Computed values

Q: What does MACE-MPA-0 (machine-learned potential) give for B2 MnPd (space group Pm-3m, #221) (remark: not the ground state; without LO-TO splitting)?
A: The top optical phonon is 184 cm-1.

Task: estimate the MACE-MPA-0 (machine-learned potential) result for MnHg2Pb2 (space group Fmmm) (remark: without LO-TO splitting).
Answer: top optical phonon 173 cm-1

Task: estimate the GFN1-xTB (tight binding) result for Ga5PAs3Sb (space group R3m) (remark: without LO-TO splitting).
Answer: top optical phonon 297 cm-1

Task: estimate the DFT (PBE) result for ordered In0.5Al0.5P0.5Sb0.5 (space group Pmm2, #25) (biaxially strained by +2% in the (001) plane) (remark: without LO-TO splitting).
Answer: top optical phonon 334 cm-1

Q: What does MACE-MPA-0 (machine-learned potential) give for Cr3Ge (space group Pm-3n) (on the lattice of Cr3Si) (remark: without LO-TO splitting)?
A: The top optical phonon is 365 cm-1.

Q: What does DFT (PBEsol) give for ordered Cs0.5Na0.5F (space group R-3m, #166) (remark: without LO-TO splitting)?
A: The top optical phonon is 268 cm-1.

Q: What does vdW-DF-cx give for rutile germanium dioxide (at p = 9 GPa) (remark: without LO-TO splitting)?
A: The top optical phonon is 856 cm-1.
In experiments on GeO2 (rutile-type, P42/mnm) at ambient pressure, the highest zone-centre phonon is 873 cm⁻¹ (300 K, micro-Raman spectroscopy).

Task: estimate the PET-OMAD-S (machine-learned potential) result for ordered Cd0.5Zn0.5O (space group P3m1, #156) (biaxially strained by -1.5% in the (0001) plane) (remark: without LO-TO splitting).
Answer: top optical phonon 541 cm-1

Task: estimate the PET-OMat-S (machine-learned potential) result for Sr2NiOsO6 (space group P4/mmm, #123) (remark: without LO-TO splitting).
Answer: top optical phonon 722 cm-1

Task: estimate the DFT (PBEsol) result for ordered Mg0.5Zn0.5O (space group I-42d, #122) (remark: without LO-TO splitting).
Answer: top optical phonon 546 cm-1

Task: estimate the DFT (PBEsol) result for AgIn (space group P4/mmm, #123) ((100)-plane biaxial strain: +1%, cell clamped out of plane) (remark: without LO-TO splitting).
Answer: top optical phonon 120 cm-1

Q: What does DFT (r2SCAN) give for ordered Sn0.125Ge0.125Si0.75 (space group P-42m, #111) (remark: without LO-TO splitting)?
A: The top optical phonon is 474 cm-1.

Task: estimate the PET-OMat-S (machine-learned potential) result for hexagonal tungsten carbide (remark: without LO-TO splitting).
Answer: top optical phonon 613 cm-1

Task: estimate the DFT (PBEsol) result for Mg2ZnO3 (space group P-3m1, #164) (biaxially strained by -0.5% in the (11-20) plane) (remark: without LO-TO splitting).
Answer: top optical phonon 619 cm-1

Q: What does DFT (PBE) give for ordered InGa0.5Al0.5O3 (space group P-6m2, #187) (uniaxial [0001] strain of +1.6%) (remark: without LO-TO splitting)?
A: The top optical phonon is 667 cm-1.

Q: What does MACE-MPA-0 (machine-learned potential) give for CdCo2O3 (space group I-4m2) (remark: not the ground state; without LO-TO splitting)?
A: The top optical phonon is 467 cm-1.